Simulation summary

At the r2SCAN+D3(BJ) level, a sheet of Hg3AsSe3SI [P63mc] (3 layers) (remark: doubtful) shows an ionisation energy of 4.9 eV. At the PBEsol level, hexagonal close-packed Ti (0001) (4.6 Å film) shows a workfunction of 4.3 eV. In the lab, it shows a work function of 4.45 eV (hcp, (0001) face). At the r2SCAN level, a neutral Pt-on-Ni antisite (4-fold site) in Pt3Pd2Ni3Si4 [Pm] (24-atom cell, from the pure elements) (remark: doubtful: it includes the strain energy of another functional's geometry) shows an E$_f$ of -0.4 eV. At the PBEsol level, an As-on-Se substitution (As$_{Se}$) (site 2 of 3) in a sheet of Sb$_2$Se$_3$ (8.33% As) shows an out-of-plane distance between the outermost atoms of 6.035 angstrom, an average distance from the impurity site to the 3 nearest atoms of 2.705 angstrom and a per-atom area change ΔA/A$_0$ of -0.917 %. According to PET-MAD-S 1.6 (machine-learned potential), As substituting for Ge in YAl2Ge2 [P-3m1] (1 in 12) has an energy of substitution of -0.2 eV. At the PBEsol level, orthorhombic Al$_2$Sc$_2$YN$_5$ [Immm] (remark: doubtful: the cell and its end members may not have kept one structure) shows an YSc$_4$N$_5$–YAl$_4$N$_5$ mixing energy (Immm endmembers as reference) of 106.2 meV atom⁻¹. At the PBE level, tetragonal YBaAs [I4/mmm] shows an a of 4.432 angstrom, a cell length c of 17.56 angstrom, a D$_{calc}$ of 5.799 g/cm^3, a mean nearest-neighbour (NN) spacing of 2.957 angstrom and a shortest nearest-neighbor distance of 2.869 angstrom. At the PET-MAD-S 1.6+D3(BJ) (machine-learned potential) level, hexagonal SnO$_2$ [P6$_3$mc] shows a mean atomic volume of 13 A^3/atom. Experimentally, SnO2 (P42/mnm) has a volume of 11.92 Å³/atom (diffraction). According to PBE, a neutral C vacancy (site 4 of 4) in CaMgC4 [Cm] (24-atom cell) has a cell spin magnetic moment of 2 Bohr magnetons. At the r2SCAN+rVV10 level, rhombohedral CdHg$_4$SeTe$_4$ (11-20) [R3m] (6.8 Å film) shows a computed E$_g$ of 1.1 eV. According to WC, tetragonal PbCa$_2$SrO [P4/mmm] has a bulk modulus B$_0$ of 55 GPa. According to r2SCAN, monoclinic ordered InBr$_{0.25}$Cl$_{0.75}$ [Cm] has an effective mass of electrons of 0.29 m_0. According to MACE-MPA-0+D3(BJ) (machine-learned potential), cubic Cs$_2$GeI$_6$ (1 1 1) [Fm-3m] (13.1 Å film) has a surface energy σ of 0.1 J/m². At the GFN1-xTB (tight binding) level, an As-on-C substitution (As$_{C}$) in monoclinic CSi$_5$ [C2/m] (1 in 6) shows a N(E) within ~0.4 eV of E$_F$ of 0.185 states/eV per atom. According to LDA, a neutral Sc-on-Bi antisite in ScBiO2S [P-6m2] (30-atom cell, from the pure elements) (remark: doubtful: it includes the strain energy of another functional's geometry) has an E$_f$ of -5.7 eV. According to PBEsol, tetragonal ordered Hf$_{0.5}$Ti$_{0.5}$N [P4/mmm] has a N(E) within ~0.2 eV of E$_F$ of 0.391 states/eV per atom and a mean Fermi velocity ⟨v$_F$⟩ of 7.656 10⁵ m/s. According to PBE, the (11-20) surface of CdHgS2 [R3m] (6.3 Å film) has an ionisation energy of 5.8 eV. According to PBEsol, trigonal ZnCdMg$_2$O$_4$ [P3m1] has a θ$_D$ from elastic constants of 388.0 K. According to PBEsol, neutral S on the Se site in Zn3SSeTe [No. 156] (24-atom supercell, referenced to the pure elements) has an E$_f$ of -0.2 eV. According to LDA, rhombohedral Sn$_2$CGe (11-20) [R3m] (7.8 Å film) has a surface energy σ of 0.8 J/m². At the PBE level, c-Na$_3$SbS$_4$ (remark: doubtful: the cell is unstable against strain in DFT) shows a longitudinal acoustic velocity (polycrystalline average) of 3.495 km s⁻¹, a transverse sound velocity v$_t$ of the polycrystalline aggregate of 1.818 km s⁻¹ and a θ$_D$ from elastic constants of 209.8 K. According to revPBE+D3(BJ), Zn5S3Se2 [Cm] has a computed E$_g$ of 1.6 eV. According to PBE, the neutral Ag vacancy (V$_{Ag}$) in hexagonal AgLaO$_2$ [P6$_3$/mmc] (32-atom cell) has an average outward relaxation of the first-neighbor shell around the defect of 0.195 angstrom and a largest host-atom relaxation distance of 0.195 angstrom. At the PBE+D3(BJ) level, monoclinic Sn$_3$TaSe$_8$ [P2/m] shows an E$_{form}$ of -0.4 eV per atom. At the rev-vdW-DF2 level, a neutral Pt-on-Se antisite defect (Pt$_{Se}$) (next to 3 Hf) in trigonal PtHfSe$_4$ [P-3m1] (24-atom cell) shows a N(E) within ~0.4 eV of E$_F$ of 0.070 states/eV per atom. At the r2SCAN level, AlN (10-10) (8.1 Å film) shows a surface energy σ of 2.4 J/m². According to PBE0@PBE, orthorhombic Bi$_2$Li$_2$Se$_3$S (1 0 0) [Imm2] (14.0 Å film) has a computed direct band gap of 1.861 eV. According to PBEsol, the (110) surface of RuIr [P4/mmm] (9.6 Å film) has a N(E) within ~0.2 eV of E$_F$ of 1.327 states/eV per atom. At the r2SCAN level, a neutral Sb-on-As antisite defect (Sb$_{As}$) in tetragonal ordered AlSb$_{0.5}$As$_{0.5}$ [P-4m2] (32-atom cell, from the pure elements) (remark: doubtful: it includes the strain energy of another functional's geometry) shows an E$_f$ of 0.7 eV. According to LDA, Si4C3Sn [P3m1] has a N(E) within ~0.4 eV of E$_F$ of 0.276 states/eV per atom. According to MACE-MPA-0 (machine-learned potential), monoclinic Ni$_2$Co$_2$Fe (1 0 0) [C2/m] (14.2 Å film) has a surface energy σ of 2.4 J/m². According to r2SCAN+D4, orthorhombic CuAuLa$_2$Se$_4$ [Pma2] (remark: doubtful: it includes the strain energy of another functional's geometry) has an E$_{form}$ of -1.5 eV per atom.